Computed values

Compound	Symmetry	Case	Method	Remark	Computed bandgap energy [eV]	observed
ZrHfF8	P2	-	PBE+D3(BJ)	-	5.78	-
trigonal Mg3Sb2	-	-	GW (G₀W₀@PBE)	-	0.55	band gap 0.82 eV (0 K)
ZnCdS2	P3m1	+2% biaxial strain in the (0001) plane	HSE06@PBE	-	2.43	-
NaNbO3	R3c	-	PBE0@PBE	-	5.39	NaNbO3 (Pbcm): band gap 3.78 eV (295 K, spectroscopic ellipsometry)
In4P3Sb	Amm2	-	PBE+SOC	doubtful: so small a gap may close between the k-points	0.04	-
HfZr5CN5	P3m1	+3% uniaxial strain along [1-100], other dimensions held	AM05	-	0.00	-
MoWCr2N4	P3m1	+2.4% biaxial strain in the (0001) plane	MS2	-	0.00	-
AlGa3N4	P3m1	-0.8% uniaxial strain along [0001]	PBE0@PBE	-	4.39	Al0.25Ga0.75N (alloy, amorphous): optical gap 4.1 eV (film, from transmission cutoff near 300 nm, UV-visible transmission)
RuMoN2	R-3m	at 8 GPa	r2SCAN+rVV10	-	0.00	-
BaSnZr2O6	Pmm2	-	HSE06@PBE	-	4.18	-
Cu2ZnSnSSe3	Cm	+3% biaxial strain in the (001) plane, other dimensions held	PBEsol+D3(BJ)	-	0.00	Cu2ZnSn(S0.25Se0.75)4 (alloy, kesterite, I-4): optical gap 1.1 eV (film, solar cell absorber, S/(S+Se) ratio by EDS, external quantum efficiency)
Ga4TeSeS2	P3m1	-2% biaxial strain in the (0001) plane	DFT-LDA	-	0.20	-
KRbH4N2	Pm	-0.75% uniaxial strain along [100]	DFT (PBEsol)	-	2.25	-
Hg2AsBr	P3m1	-	HSE06 hybrid DFT	-	0.00	-
delta2-MoN	-	+1.5% biaxial strain in the (11-20) plane	PW91	-	0.00	unstrained MoN (P63mc): band gap 0 eV (a metal, no gap)
rock-salt BaSe	-	-	DFT (PBE)	-	1.95	band gap 3.42 eV (NaCl type, single crystal, 2 K, indirect, X conduction band to Γ valence band)